In experiments on Li3AlN2 (cubic, Ia-3), the band gap is 4.4 eV. We ran HSE on Li3AlN2 (space group Ibam) and found that its calculated E_g (direct) is 4.74 eV.
When Na3Li(SO4)2 (space group P-4) is calculated with HSE, the net magnetic moment μ is 0.00 μ_B/atom.
As measured, BaSeO3 (P21/m) has a formation enthalpy of -1041 kJ/mol. We ran GGA-PBE on BaSeO3 (space group P21/m) and found that its heat of formation is -1.91 eV/atom.
When Ba3Ag3Bi2Sb (space group P-6m2) is calculated with HSE, the average volume per atom is 33.2 Å³ per atom.
When BeVO2(AsO4) (space group Cc) is calculated with r²SCAN, the heat of formation is -2.12 eV/atom.
We ran GGA-PBEsol on CuReO4 (space group I-4) and found that its heat of formation is -1.32 eV/atom.
We ran GGA-PBE on Li2CuAs (space group F-43m) and found that its heat of formation is -0.49 eV/atom.
When LiTmF4 (space group P4/nbm) is calculated with r²SCAN, the average volume per atom is 11.2 Å³ per atom.
In experiments on Sc6FeSb2 (P-62m), the volume is 21.81 Å³/atom (diffraction). When Sc6FeSb2 (space group P-62m) is calculated with r²SCAN, the average volume per atom is 22.2 Å³ per atom.
We ran r2SCAN0 on ferruccite (NaBF4) (space group Cmcm) and found that its calculated E_g is 11.95 eV.
When Ba2Co3O8 (space group P-1) is calculated with r2SCAN+U, the average volume per atom is 13.8 Å³ per atom.
Experiment gives Ag2ZnGeS4 (phase not stated) a formation enthalpy of -448.9 kJ/mol (298.15 K, from equilibrium with GeS, Ge and ZnS, extrapolated from about 500 K, EMF of galvanic cells). We ran r2SCANh on kesterite-type Ag2ZnGeS4 and found that its heat of formation is -0.52 eV/atom.
When LaNi2B6 (space group Immm) is calculated with r²SCAN, the heat of formation is -0.36 eV/atom.
When LuHfTaO6 (space group P-1) is calculated with HSE, the calculated E_g is 5.49 eV.
When RbLiBeF4 (space group I-4) is calculated with r²SCAN, the calculated E_g is 8.16 eV.
We ran r²SCAN on SiNBr (space group Iba2) and found that its heat of formation is -1.12 eV/atom.